Computed values

Calculations on TiRhGe [P6_3/mmc] with hybrid DFT (HSE06) (remark: without LO-TO splitting) yield a highest optical phonon frequency at Γ of 323 cm^-1.

With Hartree-Fock, we obtain for MgGeAs2 [I-42d] (at 1.5 GPa) (remark: without LO-TO splitting) a highest optical phonon frequency at Γ of 315 cm^-1.

With HSE12, we obtain for MgBeAsH [P3m1] (remark: without LO-TO splitting) a highest optical phonon frequency at Γ of 1582 cm^-1.

With DFT-PBEsol, we obtain for BaMnGe [P4/nmm] (-1% equibiaxial strain in (100)) (remark: doubtful: this method may have relaxed the cell to another structure than the given one; without LO-TO splitting) a highest optical phonon frequency at Γ of 278 cm^-1.

With MACE-MPA-0 (machine-learned potential), we obtain for CaAg4Zn2 [I4/mmm] (remark: without LO-TO splitting) a highest optical phonon frequency at Γ of 169 cm^-1.

With DFT-PBEsol, we obtain for yttrium hafnate [C2/m] (remark: without LO-TO splitting) a highest optical phonon frequency at Γ of 859 cm^-1.

Calculations on In4GaAs3Sb2 [R3m] (+0.5% biaxial strain in the (11-20) plane) with DFT (r2SCAN) (remark: without LO-TO splitting) yield a highest optical phonon frequency at Γ of 220 cm^-1.

With rVV10, we obtain for Hf2S3Te [Pm] (remark: without LO-TO splitting) a highest optical phonon frequency at Γ of 306 cm^-1.

Calculations on Sr3AlO4F [I4/mcm] with r2SCAN+D3(BJ)-ATM (remark: without LO-TO splitting) yield a highest optical phonon frequency at Γ of 753 cm^-1.

With DFT-PBEsol, we obtain for nickel tungsten oxide [P-1] (remark: not the ground state; doubtful: it relaxed to a cell whose proportions differ from the given one's by over 8%; without LO-TO splitting) a highest optical phonon frequency at Γ of 829 cm^-1. In the lab, NiWO4 (wolframite, monoclinic P2/c) shows a highest zone-centre phonon of 890 cm⁻¹ (powder, Raman spectroscopy).

With hybrid DFT (HSE06), we obtain for IrAgCuAl [F-43m] (remark: without LO-TO splitting) a highest optical phonon frequency at Γ of 275 cm^-1.

Calculations on GeSi3 [P2/m] (-1% equibiaxial strain in (010)) with GFN1-xTB (tight binding) (remark: without LO-TO splitting) yield a highest optical phonon frequency at Γ of 454 cm^-1. When Si0.75Ge0.25 (diamond-type random alloy, Fd-3m) is measured, the highest zone-centre phonon is 502 cm⁻¹ (film, 300 K, Raman scattering).

Calculations on strontium pyroniobate [C2/m] with DFT-PBEsol (remark: without LO-TO splitting) yield a highest optical phonon frequency at Γ of 852 cm^-1. Experimentally, Sr2Nb2O7 (Cmc21) has a highest zone-centre phonon of 864.9 cm⁻¹ (300 K, Raman scattering).

Calculations on Cd2Hg2STe3 [R3m] with Stillinger-Weber (force field) (remark: without LO-TO splitting) yield a highest optical phonon frequency at Γ of 314 cm^-1.

With DFT (r2SCAN), we obtain for Sc4HfTiIr6 [C2/m] (+1% biaxial strain in the (100) plane, other dimensions held) (remark: without LO-TO splitting) a highest optical phonon frequency at Γ of 286 cm^-1.

Calculations on WTiMoS6 [P3m1] with r2SCAN+D3(BJ) (remark: without LO-TO splitting) yield a highest optical phonon frequency at Γ of 462 cm^-1.

With PET-OMat-S (machine-learned potential), we obtain for TiZnBi [I4/mmm] (+1.8% shear strain between [110] and [001]) (remark: without LO-TO splitting) a highest optical phonon frequency at Γ of 236 cm^-1.

With HSE03, we obtain for MnZn2CoSe4 [P-42m] (remark: without LO-TO splitting) a highest optical phonon frequency at Γ of 259 cm^-1.

With HSEsol, we obtain for Ca3GaN3 [P4/mmm] (remark: without LO-TO splitting) a highest optical phonon frequency at Γ of 863 cm^-1.

With rVV10, we obtain for platinum(IV) selenide [R-3m] (at p = 0.5 GPa) (remark: without LO-TO splitting) a highest optical phonon frequency at Γ of 212 cm^-1.

Calculations on ReMn2Ga [Fm-3m] with HSE12 (remark: doubtful: the cells may be in different spin or electronic states, so their differences needn't come from the stated change; without LO-TO splitting) yield a highest optical phonon frequency at Γ of 342 cm^-1.

Calculations on CuSiSO2 [Pmc21] (at 2 GPa) with r2SCAN+D3(BJ) (remark: without LO-TO splitting) yield a highest optical phonon frequency at Γ of 971 cm^-1.

With PET-OMat-S (machine-learned potential), we obtain for AuZn2AlTe4 [I-42m] (remark: without LO-TO splitting) a highest optical phonon frequency at Γ of 299 cm^-1.

Calculations on TaVCu6Zn4 [I4/mmm] with DFT-PBEsol (remark: without LO-TO splitting) yield a highest optical phonon frequency at Γ of 283 cm^-1.

With DFT-PBEsol, we obtain for Mn2GaSi [P4/mmm] (remark: without LO-TO splitting) a highest optical phonon frequency at Γ of 384 cm^-1.

With PET-OMat-S (machine-learned potential), we obtain for In3Al2P3Sb2 [R3m] (remark: without LO-TO splitting) a highest optical phonon frequency at Γ of 405 cm^-1.

Calculations on PbFI [P4/nmm] with DFT-PBEsol (remark: without LO-TO splitting) yield a highest optical phonon frequency at Γ of 266 cm^-1.

With PET-MAD-S 1.6 (machine-learned potential), we obtain for ScIn3BN5 [R3m] (remark: without LO-TO splitting) a highest optical phonon frequency at Γ of 1181 cm^-1.

With DFT-PBEsol, we obtain for KNa2Au3SbP [R3m] ((0001)-plane biaxial strain: +1.6%, cell clamped out of plane) (remark: without LO-TO splitting) a highest optical phonon frequency at Γ of 326 cm^-1.

Calculations on BeGaAlTe4 [I-4] (+1.6% equibiaxial strain in (001)) with PBEsol+D3(BJ)-ATM+SOC (remark: without LO-TO splitting) yield a highest optical phonon frequency at Γ of 472 cm^-1.

Calculations on Ga2AlP2As [Imm2] (+3% biaxial strain in the (010) plane, other dimensions held) with DFT-PBEsol (remark: without LO-TO splitting) yield a highest optical phonon frequency at Γ of 400 cm^-1.

Calculations on Ba3Au2Zn2As4 [P-3m1] (+3% uniaxial deformation along [1-100], cell otherwise fixed) with DFT (r2SCAN) (remark: without LO-TO splitting) yield a highest optical phonon frequency at Γ of 202 cm^-1.